At the rSCAN level, CdMnSe₂ [R3m] (remark: not the ground state) shows a largest local spin magnetic moment μ_spin of 4.445 μ_B.
According to mTASK, NiGa₂O₄ [Imma] has a largest local spin magnetic moment μ_spin of 1.706 μ_B.
At the HISS level, Na₂IrF₆ [P3̄1m] (at 5 GPa) shows a largest local spin magnetic moment μ_spin of 0.650 μ_B.
According to HSE06, RhC₄N₂H₄Br₂ [Cmmm] has a largest local spin magnetic moment μ_spin of 0.660 μ_B.
According to MS2, ZrMnRhGe [F4̄3m] (on the lattice of TiMnRhGe) has a largest local spin magnetic moment μ_spin of 0.000 μ_B.
At the WC level, SrB2MnO6 [R-3] (spins parallel) shows a largest local spin magnetic moment μ_spin of 2.441 μ_B.
According to SCAN+rVV10, ScMnAsO [P4/nmm] (spins parallel) has a largest local spin magnetic moment μ_spin of 2.202 μ_B.
According to HLE16, Sr₂IrO₄ [P4/mmm] has a largest local spin magnetic moment μ_spin of 1.629 μ_B. Measurements on Sr2IrO4 (tetragonal layered perovskite, I41/acd) find an ordered moment of 0.36 μB (single crystal, for Ir, single-crystal neutron scattering).